DFT results

Task: estimate the HSE06 result for ZnSeF (C2) (+1.6% biaxial strain in the (001) plane).
Answer: lowest ω_opt(Γ) (< 0 if imaginary) 62.71 1/cm

Task: estimate the GW (G0W0 from HSE06) result for NaHgBiF6 (P3, No. 143).
Answer: theoretical smallest direct gap 6.738 eV

Q: What does GGA-PBEsol give for hexagonal tantalum disilicide (remark: without LO-TO splitting)?
A: The maximum zone-center phonon frequency (no LO-TO splitting) is 410 1/cm.

Task: estimate the r²SCAN result for CdZn3S3Se (R3m, No. 160).
Answer: E_form -0.90 eV atom⁻¹

Task: estimate the vdW-DF-C09 result for BaPdO3 (P63/mmc, No. 194).
Answer: average volume per atom 14.4 Å^3/atom

Q: What does r²SCAN give for Ag2ZnGeSe4 (I-4, No. 82)?
A: The average volume per atom is 24.8 Å^3/atom.

Task: estimate the GFN1-xTB (tight binding) result for SnSi7 (I-42m) (-3% biaxial strain in the (001) plane, other dimensions held).
Answer: theoretical energy band gap 0.00 eV

Task: estimate the AM05 result for lithium peroxide (P-62m, No. 189) (at 6 GPa).
Answer: average volume per atom 7.8 Å^3/atom
In experiments on LiO (P63/mmc) at ambient pressure, the volume is 8.47 Å³/atom (diffraction).

Q: What does HSE06 give for copper sulfate (I-4, No. 82)?
A: The average volume per atom is 13.5 Å^3/atom.
In the lab, CuSO4 (Pnma) shows a volume of 11.27 Å³/atom (100 K, diffraction).

Task: estimate the LAK result for L12 Fe3Ga (Pm-3m, No. 221) (+2% biaxial strain in the (001) plane, other dimensions held).
Answer: D(E) averaged from about 0.2 eV below to about 0.2 eV above EF 0.695 states/eV per atom, mean Fermi velocity ⟨vF⟩ 3.511 10⁵ m/s, spin polarisation of the electronic states near the Fermi level -54.47 %, largest local spin magnetic moment μ_spin 2.912 μB, E(ε) − E(0) 6.762 meV per atom and mean in-plane stress (negative in compression) 3.822 GPa
Experiment gives unstrained Fe3Ga (Fm-3m) an ordered moment of 2.18 μB (for Fe, 298 K, site D).

Q: What does HSE06 give for AgAuC2N2S2 (Pmn21, No. 31)?
A: The CBM effective mass is 0.72 mₑ.

Q: What does AM05 give for SrRuGa3 (I4mm, No. 107)?
A: The E_form is -0.28 eV atom⁻¹.

Q: What does HSE06 give for Al3InO4 (Amm2, No. 38)?
A: The crystal density is 3.861 g cm⁻³, the avg. NN distance rNN is 1.931 angstrom, the unit-cell parameter a is 5.060 angstrom, the b lattice parameter is 5.060 angstrom, the unit-cell edge length c is 8.729 angstrom and the mean interatomic distance between indium and its 4 nearest neighbouring atoms is 2.221 angstrom.

Task: estimate the HSE06 result for Ti2TaWN4 (I4/mmm, No. 139).
Answer: D(E) averaged from about 0.2 eV below to about 0.2 eV above EF 0.366 states/eV per atom

Task: estimate the SCAN+rVV10 result for ReWS2Se2 (Cm, No. 8) (remark: doubtful: it includes the strain energy of another functional's geometry).
Answer: E_form -0.45 eV atom⁻¹

Task: estimate the r²SCAN result for MoNiGe (Imma, No. 74).
Answer: E_form -0.13 eV atom⁻¹

Q: What does HSE06 give for W3Mo2Ru (P4/mmm)?
A: The theoretical energy band gap is 0.00 eV.

Task: estimate the TM result for Ca3In6BiSb2 (C2/m, No. 12).
Answer: theoretical energy band gap 0.00 eV

Q: What does PBE0 give for K2PbI4 (C2/m, No. 12)?
A: The average volume per atom is 45.2 Å^3/atom.

Task: estimate the PET-MAD-S 1.6 (machine-learned potential) result for RaMg2Se3 (Immm, No. 71).
Answer: highest zone-center phonon frequency of the computed cell 294.6 1/cm

Task: estimate the PET-OMat-S (machine-learned potential) result for Sc2ZrZnCu2Al3 (Amm2, No. 38).
Answer: Hill shear modulus 48.62 GPa, aggregate Young's modulus Y (VRH) 124.6 GPa, Poisson's ratio (Hill) 0.281, longitudinal sound velocity vl (polycrystalline) 5.716 km s⁻¹, shear sound speed (polycrystalline) 3.152 km s⁻¹ and elastic-constant Debye temperature TD 405.6 K

Task: estimate the r2SCAN+D3(BJ) result for hydrogen bromide phase III (Cmc21, No. 36).
Answer: lowest ω_opt(Γ) (< 0 if imaginary) 44.67 1/cm

Q: What does HSE03 give for trigonal barium disilicide (P-3m1, No. 164)?
A: The average volume per atom is 25.3 Å^3/atom.
Experiment gives it a volume of 25.20 Å³/atom (diffraction).

Task: estimate the GGA-PBEsol result for arsenic trioxide (P31c, No. 159) (at 7.5 GPa).
Answer: theoretical energy band gap 2.16 eV
Experimentally, As2O3 (monoclinic, P21/c) at ambient pressure has a band gap of 4.0 eV.

Q: What does r²SCAN give for FePd2Cu (P4/mmm, No. 123) (+1.5% uniaxial strain along [001], other dimensions held)?
A: The total magnetic moment per atom is 0.94 μ_B/atom.

Q: What does r2SCAN+rVV10+SOC give for NaYOsH6 (F-43m, No. 216)?
A: The CBM effective mass is 0.69 mₑ.

Task: estimate the r2SCAN+rVV10 result for CoNiCuAl3 (P3m1, No. 156).
Answer: c-axis resistivity–mean free path product 14.76 10⁻¹⁶ Ω m²

Q: What does GGA-PBEsol give for L12 CrPt3 (+2.25% biaxial strain in the (110) plane)?
A: The average volume per atom is 14.8 Å^3/atom.
Experimentally, unstrained CrPt3 (Pm-3m) has a volume of 14.52 Å³/atom (diffraction).

Task: estimate the GGA-PBEsol result for TlMgRhI6 (P312, No. 149).
Answer: theoretical energy band gap 1.07 eV

Q: What does r²SCAN give for YAgAl (P-62m, No. 189)?
A: The E_form is -0.46 eV atom⁻¹.

Task: estimate the DD-PBE0 result for CsIn2ClBr2 (I4/mmm, No. 139).
Answer: theoretical smallest direct gap 3.430 eV

Q: What does HSE06 give for CuPbAsO4 (P-1, No. 2) (-0.75% biaxial strain in the (001) plane)?
A: The theoretical smallest direct gap is 3.442 eV.